{"formula": "hcp iridium", "sg": "P6₃/mmc", "xc": "AM05+SOC", "density of states N(E) averaged over approximately EF ± 0.2 eV [states/eV per atom]": 1.183}
{"formula": "rhombohedral MnV₃NbTa", "sg": "R3m", "xc": "DFT (PBEsol)", "density of states N(E) averaged over approximately EF ± 0.2 eV [states/eV per atom]": 0.494}
{"formula": "1T-vanadium diselenide", "xc": "DFT (PBE)", "density of states N(E) averaged over approximately EF ± 0.2 eV [states/eV per atom]": 0.517, "average Fermi velocity [10⁵ m/s]": 2.793, "spin polarization near the Fermi level [%]": 9.97, "max. atomic spin moment ms [Bohr magnetons]": 0.845}
{"formula": "cubic AlGaAu", "sg": "F-43m", "case": "+4.5% biaxial strain in the (001) plane, other dimensions held", "xc": "SCAN", "density of states N(E) averaged over approximately EF ± 0.2 eV [states/eV per atom]": 0.300, "average Fermi velocity [10⁵ m/s]": 11.10}
{"formula": "delta-titanium mononitride", "xc": "DFT (r2SCAN)", "density of states N(E) averaged over approximately EF ± 0.2 eV [states/eV per atom]": 0.408, "average Fermi velocity [10⁵ m/s]": 7.311}
{"formula": "tetragonal Al₄Ni₃Pt", "sg": "P4/mmm", "case": "-1.5% uniaxial strain along [110]", "xc": "DFT (PBEsol)", "density of states N(E) averaged over approximately EF ± 0.2 eV [states/eV per atom]": 0.422, "strain-induced change in total energy [meV/atom]": 1.664, "σ (uniaxial, tension positive) [GPa]": -2.259}
{"formula": "trigonal MoHfSeTe₃", "sg": "P3m1", "case": "+2% biaxial strain in the (0001) plane, other dimensions held", "xc": "DFT-LDA", "density of states N(E) averaged over approximately EF ± 0.2 eV [states/eV per atom]": 0.252}
{"formula": "Ca", "sg": "Im-3m", "xc": "DFT (PBEsol)", "density of states N(E) averaged over approximately EF ± 0.2 eV [states/eV per atom]": 1.695, "average Fermi velocity [10⁵ m/s]": 3.050, "elastic stiffness coefficient c11 [GPa]": 13.92, "elastic stiffness coefficient c12 [GPa]": 18.22, "elastic stiffness coefficient c44 [GPa]": 11.37}
{"formula": "TiNbMoN3", "sg": "P3m1", "xc": "revTPSS", "density of states N(E) averaged over approximately EF ± 0.2 eV [states/eV per atom]": 0.441}
{"formula": "rock-salt hafnium mononitride", "xc": "TPSS", "density of states N(E) averaged over approximately EF ± 0.2 eV [states/eV per atom]": 0.302, "average Fermi velocity [10⁵ m/s]": 10.93}
{"formula": "tetragonal TaZrN₂", "sg": "P4/mmm", "xc": "LAK", "density of states N(E) averaged over approximately EF ± 0.2 eV [states/eV per atom]": 0.399, "average Fermi velocity [10⁵ m/s]": 9.192}
{"formula": "AlSb", "sg": "P4/mmm", "xc": "DFT-LDA", "density of states N(E) averaged over approximately EF ± 0.2 eV [states/eV per atom]": 0.535, "average Fermi velocity [10⁵ m/s]": 12.67}
{"formula": "cubic SnHf₃", "sg": "Fm-3m", "xc": "DFT (r2SCAN)", "density of states N(E) averaged over approximately EF ± 0.2 eV [states/eV per atom]": 1.475, "average Fermi velocity [10⁵ m/s]": 2.267}
{"formula": "orthorhombic NbTiZrN₃", "sg": "Imm2", "case": "-2.25% uniaxial strain along [100]", "xc": "DFT (r2SCAN)", "density of states N(E) averaged over approximately EF ± 0.2 eV [states/eV per atom]": 0.394}
{"formula": "Ca2P", "sg": "R-3m", "xc": "DFT-LDA", "density of states N(E) averaged over approximately EF ± 0.2 eV [states/eV per atom]": 0.687, "average Fermi velocity [10⁵ m/s]": 2.686}
{"formula": "orthorhombic PdFeZr", "sg": "Imma", "xc": "SCAN", "density of states N(E) averaged over approximately EF ± 0.2 eV [states/eV per atom]": 0.854, "spin polarization near the Fermi level [%]": -34.17, "max. atomic spin moment ms [Bohr magnetons]": 2.816}
{"formula": "rock-salt LaSb", "sg": "Fm-3m", "case": "+2% biaxial strain in the (001) plane, other dimensions held", "xc": "WC+SOC", "remark": "doubtful", "density of states N(E) averaged over approximately EF ± 0.2 eV [states/eV per atom]": 0.145}
{"formula": "Ti4CN3", "sg": "Pmmm", "case": "+1.5% biaxial strain in the (001) plane", "xc": "DFT (PBE)", "density of states N(E) averaged over approximately EF ± 0.2 eV [states/eV per atom]": 0.390}
{"formula": "cubic In₂NaSr", "sg": "Fm-3m", "case": "-1.6% uniaxial strain along [110]", "xc": "WC", "density of states N(E) averaged over approximately EF ± 0.2 eV [states/eV per atom]": 0.521, "average Fermi velocity [10⁵ m/s]": 7.885}
{"formula": "monoclinic cobalt aluminide", "sg": "P2/m", "xc": "DFT (r2SCAN)", "density of states N(E) averaged over approximately EF ± 0.2 eV [states/eV per atom]": 0.344, "spin polarization near the Fermi level [%]": 6.41, "max. atomic spin moment ms [Bohr magnetons]": 1.326}
{"formula": "hexagonal thallium monoselenide", "sg": "P6₃/mmc", "case": "+0.5% biaxial strain in the (0001) plane", "xc": "DFT (PBEsol)", "density of states N(E) averaged over approximately EF ± 0.2 eV [states/eV per atom]": 0.518, "average Fermi velocity [10⁵ m/s]": 5.596}
{"formula": "cubic TiGe", "sg": "Fm-3m", "case": "on the lattice of ZrGe", "xc": "DFT (PBE)", "density of states N(E) averaged over approximately EF ± 0.2 eV [states/eV per atom]": 0.381, "average Fermi velocity [10⁵ m/s]": 3.213}
{"formula": "orthorhombic In₂CuAg₅", "sg": "Pmm2", "xc": "DFT (PBE)", "density of states N(E) averaged over approximately EF ± 0.2 eV [states/eV per atom]": 0.334}
{"formula": "monoclinic Ti₂WHfSi₄", "sg": "Pm", "case": "+0.8% uniaxial strain along [100]", "xc": "DFT (PBE)", "density of states N(E) averaged over approximately EF ± 0.2 eV [states/eV per atom]": 0.530}
{"formula": "orthorhombic Pd₃Ag₂Au", "sg": "Amm2", "xc": "DFT (PBE)", "density of states N(E) averaged over approximately EF ± 0.2 eV [states/eV per atom]": 0.475}
{"formula": "TlInSSe", "sg": "P4/mmm", "case": "at 1 GPa", "xc": "DFT (PBEsol)", "density of states N(E) averaged over approximately EF ± 0.2 eV [states/eV per atom]": 0.467, "average Fermi velocity [10⁵ m/s]": 7.670}
{"formula": "Au3Cu3Sn2", "sg": "P-6m2", "case": "+2% biaxial strain in the (0001) plane, other dimensions held", "xc": "DFT (r2SCAN)", "density of states N(E) averaged over approximately EF ± 0.2 eV [states/eV per atom]": 0.266, "strain-induced change in total energy [meV/atom]": 7.929, "mean in-plane stress σ∥ (positive = tensile) [GPa]": 3.560}
{"formula": "cubic elemental silver", "sg": "Fm-3m", "xc": "revPBE", "density of states N(E) averaged over approximately EF ± 0.2 eV [states/eV per atom]": 0.280, "average Fermi velocity [10⁵ m/s]": 13.77, "Drude plasma energy ħω_p averaged over directions [eV]": 8.869, "directionally averaged resistivity–mean free path product [10⁻¹⁶ Ω m²]": 8.853, "experiment": "plasma energy 9 eV (approximate, Drude plasma energy)"}
{"formula": "rhombohedral PtNi", "sg": "R-3m", "case": "on the lattice of IrPt", "xc": "DFT (PBE)", "density of states N(E) averaged over approximately EF ± 0.2 eV [states/eV per atom]": 1.583, "average Fermi velocity [10⁵ m/s]": 3.113, "spin polarization near the Fermi level [%]": -71.41, "max. atomic spin moment ms [Bohr magnetons]": 0.849, "experiment": "unstrained Ni0.5Pt0.5 (alloy, Fm-3m): ordered moment 0.28 μB (for Ni, magnetic diffuse neutron scattering)"}
{"formula": "rhombohedral Al₃Ni₃TaTi", "sg": "R3m", "xc": "DFT (PBEsol)", "density of states N(E) averaged over approximately EF ± 0.2 eV [states/eV per atom]": 0.325}
{"formula": "WC-type molybdenum phosphide", "case": "-0.8% uniaxial strain along [0001]", "xc": "DFT-LDA", "density of states N(E) averaged over approximately EF ± 0.2 eV [states/eV per atom]": 0.387, "average Fermi velocity [10⁵ m/s]": 6.282, "strain-induced change in total energy [meV/atom]": 1.240, "σ (uniaxial, tension positive) [GPa]": -3.433}
{"formula": "monoclinic AgW₃", "sg": "P2/m", "xc": "revPBE", "density of states N(E) averaged over approximately EF ± 0.2 eV [states/eV per atom]": 0.721}